DFT-r2SCAN predicts that trigonal AlTaGe (space group #153) has a formation energy from the elements of -0.26 eV per atom.
DFT-r2SCAN predicts that D1a Ni4W has a bulk modulus B_0 of 263 GPa.
DFT-r2SCAN predicts that wolframite TaInO4 (space group #13) has a bulk modulus B_0 of 190 GPa. Experimentally, it has a bulk modulus of 179 GPa (wolframite).
DFT-r2SCAN gives quartz (SiO2) (space group #154) a calculated smallest direct gap of 6.88 eV. In experiments on SiO2 (P42/mnm), the optical gap is 8.75 eV (single crystal, 290 K, optical absorption threshold).